Calculations on MgInAlO4 (R3m) with GGA-PBEsol yield a K_0 of 160 GPa. Calculations on WMoN2 (P3m1) (P3m1 order with 6% unlike pairs) with PET-OMat-S (machine-learned potential) yield a K_0 of 363 GPa. With WC, we obtain for diamond cubic Si a K_0 of 90 GPa. As measured, it has a bulk modulus of 98 GPa (cubic diamond, 298 K). Calculations on BN (P63/mmc) with rVV10 yield a K_0 of 135 GPa. As measured, BN (P63/mmc) has a bulk modulus of 36.5 GPa (hexagonal). With MACE-MPA-0 (machine-learned potential), we obtain for SiGe (P3m1) a K_0 of 79 GPa. Calculations on ferroelectric LiTaO3 (R3c) with GGA-PBEsol yield a K_0 of 128 GPa. As measured, LiTaO3 (R3c) has a bulk modulus of 126.36 GPa (trigonal, 298 K, adiabatic, Hill average of single-crystal elastic constants). With SevenNet-l3i5 (machine-learned potential), we obtain for Mn (Fm-3m) a K_0 of 274 GPa. In experiments on Mn (I-43m), the bulk modulus is 118 GPa (293 K). Calculations on antiperovskite Sc3BIn with GGA-PBEsol yield a K_0 of 83 GPa. With PET-OMat-S (machine-learned potential), we obtain for NaBi2 (Fd-3m) a K_0 of 32 GPa. With r²SCAN, we obtain for RbH (Fm-3m) (on the lattice of CsH) a K_0 of 6 GPa. As measured, RbH (Fm-3m) has a bulk modulus of 10 GPa (powder, high-pressure X-ray diffraction). Calculations on BaFeCO2 (P4/mmm) with SevenNet-0 (machine-learned potential) yield a K_0 of 114 GPa. With GGA-PBE, we obtain for HgTe (F-43m) a K_0 of 34 GPa. In the lab, it shows a bulk modulus of 42.3 GPa. Calculations on Cu3CoSb2 (P4mm) with MACE-MPA-0 (machine-learned potential) yield a K_0 of 106 GPa. With MACE-MPA-0 (machine-learned potential), we obtain for Al4Ge (R-3m) a K_0 of 48 GPa. With r2SCAN+rVV10, we obtain for Mg3Cd (Pm-3m) (on the lattice of Mg3Tm) a K_0 of 19 GPa. Calculations on 3C-SiC (F-43m) with non-SCC DFTB (tight binding) yield a K_0 of 199 GPa. Experimentally, it has a bulk modulus of 224 GPa (β (cubic)). With optB88-vdW, we obtain for AuCu3-type YIn3 (Pm-3m) a K_0 of 55 GPa. Calculations on Zn4HgTe5 (Imm2) with GGA-PBE yield a K_0 of 42 GPa. With GFN1-xTB (tight binding), we obtain for In6AlP4As3 (R3m) a K_0 of 61 GPa. With AM05, we obtain for NaCl-type SrS a K_0 of 50 GPa. As measured, SrS (Fm-3m) has a bulk modulus of 58 GPa (powder). With r2SCAN+rVV10, we obtain for AgAu3O2 (R-3m) a K_0 of 86 GPa. Calculations on YYbAl2O6 (P-3m1) with SevenNet-0 (machine-learned potential) yield a K_0 of 145 GPa. Calculations on cubic BaTiO3 with GGA-PBEsol yield a K_0 of 180 GPa. Experimentally, it has a bulk modulus of 200 GPa (cubic perovskite). Calculations on Ba3HfZr2O9 (Cmmm) with MACE-MPA-0 (machine-learned potential) yield a K_0 of 153 GPa. Calculations on CuAu-ordered Ga2AsSb (P-4m2) (on the lattice of Al2AsSb) with PET-OMAD-S+D3(BJ) (machine-learned potential) yield a K_0 of 55 GPa. Calculations on BaSiO3 (Amm2) with GGA-PBEsol yield a K_0 of 96 GPa. With rigid-ion Morse (force field), we obtain for Mg4ZnO5 (I4/m) a K_0 of 172 GPa. Calculations on Ca2TiSiO6 (P4/mmm) with MACE-MPA-0 (machine-learned potential) yield a K_0 of 194 GPa. Measurements on Ca2TiSiO6 (Fm-3m) find a bulk modulus of 188 GPa (ultrasonic interferometry). Calculations on Au2CuIn (Pmmm) with PET-OMat-S (machine-learned potential) yield a K_0 of 104 GPa. With PET-OMat-S (machine-learned potential), we obtain for PbSnSTe (P4/mmm) a K_0 of 44 GPa. With r²SCAN, we obtain for Hg3SSeTe (P3m1) a K_0 of 47 GPa. Calculations on GaAl7 (P4/mmm) with GGA-PBE yield a K_0 of 70 GPa.